Calculated properties

formula & space group & case & method & result & experiment \\
\hline
orthorhombic dicalcium silicide & Pnma & - & r²SCAN & heat of formation -0.55 eV atom⁻¹ & formation enthalpy -168 kJ/mol (powder, 298 K, Knudsen effusion mass spectrometry and microbalance) \\
vanadium antimonate (VSbO4) & Cc & - & HSE06 & theoretical smallest valence-to-conduction band separation at the same k-point 2.64 eV & - \\
NaBaRhH6 & F-43m & - & HSE06 & theoretical smallest valence-to-conduction band separation at the same k-point 4.37 eV & - \\
GeSb2Se3S & R3m & - & r2SCAN+rVV10 & heat of formation -0.23 eV atom⁻¹ & - \\
LiLuSe2 & P3m1 & - & r²SCAN & heat of formation -1.88 eV atom⁻¹ & - \\
Cs2Mo3O10 & C2/c & - & r²SCAN & theoretical smallest valence-to-conduction band separation at the same k-point 3.90 eV & - \\
BiF4 & I4/mmm & - & r2SCAN+rVV10 & heat of formation -2.15 eV atom⁻¹ & - \\
SrGa2SnO6 & R-3 & - & a calculation of effective masses (r2SCAN on HSE06's structure, without spin-orbit coupling) & smallest principal effective mass of holes 2.88 mₑ; largest principal effective mass of holes 24.48 mₑ; splitting between the top two valence bands at the VBM 0.11 eV; minimum energy separation to the next conduction band for states near the CBM 3.31 eV; minimum energy spacing between the highest and second-highest valence bands near the band edge 0.00 eV & - \\
skutterudite iridium triarsenide & - & - & HSE06 & theoretical energy band gap 0.76 eV & - \\
VCrH4 & P4/mmm & - & r²SCAN & magnetic moment 0.00 μB per atom & - \\
PbTi(BO3)2 & R-3 & - & r2SCAN, on the structure from HSE06 & high-frequency dielectric constant calculated with r2SCAN 4.65 & - \\
GaAsP2O8 & P1 & - & G0W0 with spin-orbit coupling & theoretical energy band gap 7.36 eV & - \\
Ba2MgMoO6 & Fm-3m & - & r2SCAN+rVV10 & V/N 13.1 Å³ per atom & - \\
Li2Ge3ON4 & Cm & - & r2SCAN+rVV10 & crystal density 4.68 g/cm^3; formation energy ΔE_cp relative to the most competing phases 34 meV atom⁻¹; E_coh 4.56 eV atom⁻¹ & - \\
CeZnAsN & P4/nmm & temperature: 300 & Boltzmann equation in PET-OMat, on a structure that the potential relaxed and DFT didn't & relative coherence contribution to the lattice thermal conductivity at 300 K (BTE, machine-learned potential) 3 %; relative contribution of four-phonon processes to the scattering of heat-carrying modes at 300 K, from the Boltzmann transport equation with a machine-learned potential 7 %; mean free path above which phonons carry half of the heat at 300 K (Boltzmann transport, machine-learned potential) 14.1 nm & - \\
ordered Cs0.5Rb0.5Br2Cl & Pmn21 & - & G0W0 with spin-orbit coupling & theoretical energy band gap 4.75 eV & - \\